Computed values

* tetragonal GaAlP2 (space group P-4m2): GFN1-xTB (tight binding) Voigt–Reuss–Hill shear modulus 33.33 GPa, Young's modulus E in the Hill approximation 86.25 GPa, elastic modulus C11 119.1 GPa, elastic modulus C12 36.61 GPa, elastic modulus C13 53.58 GPa, elastic modulus C33 101.5 GPa
* trigonal CuNiMo (space group P3m1): EAM (force field) cell volume per atom 14 Å^3/atom
* triclinic Hf4SO7 (space group P1), uniaxial [010] strain of -1%: HSE06@PBE computed minimum direct band gap 4.920 eV
* BaSrPdO3 (space group Imm2), at 12 GPa: DFT (PBEsol) computed Eg 0.4 eV
* GaBAsSb (space group R3m): DFT (PBE) hole eff. mass (directional harmonic avg.) 0.130 m_e
* zinc-blende indium monoantimonide (space group F-43m), uniaxial [110] strain of -2%: DFT (PBE) cell volume per atom 36 Å^3/atom; vs observed: unstrained InSb (F-43m): volume 33.98 Å³/atom (diffraction)
* monoclinic zirconium titanate (ZrTiO4) (space group P21/c): DFT (PBEsol) cell parameter a 5.608 Å, b-axis lattice constant 4.745 Å, length of lattice vector c 5.621 Å, density 4.899 g/cm³, average nearest-neighbor distance 1.968 Å, interaxial angle β in the conventional cell 113.0 degrees; vs observed: ZrTiO4 (orthorhombic, Pbcn): density 5.06 g/cm³
* WPd2NiSi2 (space group P3m1): PET-OMat-S (machine-learned potential) compression modulus 181 GPa